trigonal titanium(IV) sulfide (space group P3̄m1, no. 164), +1% biaxial strain in the (0001) plane by r²SCAN+rVV10 (remark: without LO-TO splitting) → highest zone-center phonon frequency 371 cm-1
cubic Cu₄Zn₄AsP₃ (space group P4̄3m, no. 215), +3% biaxial strain in the (001) plane by DFT (PBE) → volume 16.2 Å³/atom
SiO2 (space group P6322) by Tersoff (force field) → volume 16.5 Å³/atom; vs lab value: SiO2 (P3221): volume = 12.57 Å³/atom (diffraction)
orthorhombic MoVC₂ (space group Pmma, no. 51) by PET-MAD-S 1.6 (machine-learned potential) → volume 9.9 Å³/atom
CdHgPBr (space group Pmm2), at 2 GPa by DFT (PBEsol) → volume 27.7 Å³/atom
rhombohedral GeSi₅C₅Sn (space group R3, no. 146) by PET-OMAD-S (machine-learned potential) → bulk modulus 167 GPa
tetragonal HgGaSeTe (space group P4/mmm, no. 123) by PET-OMAD-S (machine-learned potential) → formation energy -0.16 eV/atom
monoclinic Ba₂SiN₂Cl₂ (space group C2/m, no. 12) by SevenNet-0 (machine-learned potential) → bulk modulus 27 GPa
tetragonal barium iron tantalate (space group P4/mmm, no. 123), -2% biaxial strain in the (001) plane by vdW-DF-cx (remark: not the ground state) → calculated band gap 0.00 eV
tetragonal La₂ScAlO₆ (space group P4/mmm, no. 123) by HSEsol → calculated band gap 4.28 eV
tetragonal Au₃Se₂ (space group P4̄2₁m, no. 113) by DFT (PBE) → density of states within about 0.2 eV of the Fermi level 0.755 states/eV per atom
CrBr3 (space group R-3) by rev-vdW-DF2 → lattice constant a 6.322 Å, lattice constant c 18.22 Å, density 4.609 g/cm³, mean distance to the nearest neighbour 2.503 Å; vs lab value: a = 6.26, c = 18.2 Å (hexagonal cell), density = 4.6 g/cm³
orthorhombic NaNiSi₂O₆ (space group C222, no. 21) by PBE+U → lattice constant a 5.532 Å, lattice constant b 9.496 Å, lattice constant c 5.533 Å
SnZnO2 (space group P4/nmm) by r²SCAN+D3(BJ) → mean electron effective mass 0.37 m_e
GaAlN2 (space group P3m1), -0.5% uniaxial strain along [1-100] by MACE-MPA-0 (machine-learned potential) (remark: without LO-TO splitting) → highest zone-center phonon frequency 700 cm-1
LiAgTa2O6 (space group R32), +3% biaxial strain in the (0001) plane, other dimensions held by DFT (PBEsol) (remark: doubtful) → hole mass (harmonic mean over directions) 2.005 m_e
Cd5ZnO6 (space group P-3m1), +4.5% biaxial strain in the (0001) plane by DFT (PBEsol) → lattice constant a 3.415 Å, lattice constant c 15.35 Å, density 7.750 g/cm³, mean distance to the nearest neighbour 2.339 Å, shortest distance from Zn to its first shell of neighbours 2.247 Å, longest distance from Zn to its first shell of neighbours 2.247 Å
cubic Sr₂ZnMoO₆ (space group Fm3̄m, no. 225), -2% uniaxial strain along [001] by CHGNet 0.3.0+D3(BJ) (machine-learned potential) → energy relative to the unstrained cell 1.995 meV/atom, uniaxial stress, positive in tension -2.525 GPa
monoclinic NbMo₃S₃Se₂Te₃ (space group Pm, no. 6), +0.75% uniaxial strain along [100] by PBE+D3(BJ) → lattice constant a 5.814 Å, lattice constant b 3.266 Å, lattice constant c 13.13 Å, density 6.785 g/cm³, mean distance to the nearest neighbour 2.513 Å, shortest distance from Se to its first shell of neighbours 2.521 Å
Rb4V2O5 (space group P21/c) by PBE+U → net magnetic moment 0.00 μB/atom
L10 NiFe (space group P4/mmm, no. 123), -0.5% biaxial strain in the (001) plane by DFT (PBEsol) → volume 10.7 Å³/atom; vs lab value: unstrained NiFe (P4/mmm): volume = 11.49 Å³/atom (diffraction)
FeMnPtNi (space group Pmmm) by DFT (PBE) (remark: not the ground state; doubtful: it includes the strain energy of another functional's geometry) → formation energy -0.12 eV/atom
orthorhombic Ru₂Rh₃CoAl₆ (space group Pmmm, no. 47) by MACE-MPA-0 (machine-learned potential) (remark: without LO-TO splitting) → highest zone-center phonon frequency 357 cm-1
Be2Ta (space group Fd-3m) by DFT (PBE) → volume 11.6 Å³/atom